Simulation summary

gadolinium gallium garnet (Gd₃Ga₅O₁₂), at the r²SCAN equilibrium geometry by r²SCAN+U, with Gd³⁺ and U = 5 eV -> calculated energy band gap 3.97 eV; vs observed: band gap = 5.66 eV (single crystal, spectroscopic ellipsometry and transmittance)
LBO (LiB₃O₅), at the r²SCAN equilibrium geometry by r²SCAN0 -> calculated energy band gap 9.47 eV; vs observed: band gap = 7.78 eV (298 K, direct)
orthorhombic Ba₃P₃O₁₀Cl (Pca2₁, #29), at the r²SCAN equilibrium geometry by DD-r²SCANH with spin-orbit coupling -> calculated energy band gap 9.11 eV
Dy2O3 (Ia-3), on the r2SCAN structure by DD-r²SCANH (remark: 4f levels left out) -> calculated energy band gap 6.62 eV; vs observed: band gap = 5.0 eV
cubic LiZnN (F-43m, #216), at the r²SCAN equilibrium geometry by HLE17 -> calculated energy band gap 1.27 eV; vs observed: band gap = 1.91 eV (at an unstated temperature)
inverse spinel NiFe₂O₄ (Imma, #74) by GGA-PBE -> calculated energy band gap 0.00 eV
high-temperature Ru₂Ge₃, at the r²SCAN equilibrium geometry by HSE06 with spin-orbit coupling -> calculated energy band gap 0.77 eV; vs observed: band gap = 0.34 eV (tetragonal (high-temperature), high-temperature phase, from resistivity, resistivity vs temperature)
ZnTe, at the r2SCAN+rVV10 geometry by QSGW -> calculated energy band gap 3.06 eV; vs observed: band gap = 2.26 eV (298 K)
orthorhombic Sr₂Co₂O₅ (Ima2, #46) by r²SCAN+rVV10 -> calculated energy band gap 0.64 eV
LiBaB9O15 (R-3c), on the r2SCAN structure by an optimally tuned hybrid with spin-orbit coupling -> calculated energy band gap 9.62 eV
orthorhombic IrSi by r²SCAN-L -> calculated energy band gap 0.00 eV
orthorhombic SnSe (Pnma, #62) by GGA-PBEsol -> calculated energy band gap 0.36 eV; vs observed: band gap = 0.9 eV (orthorhombic)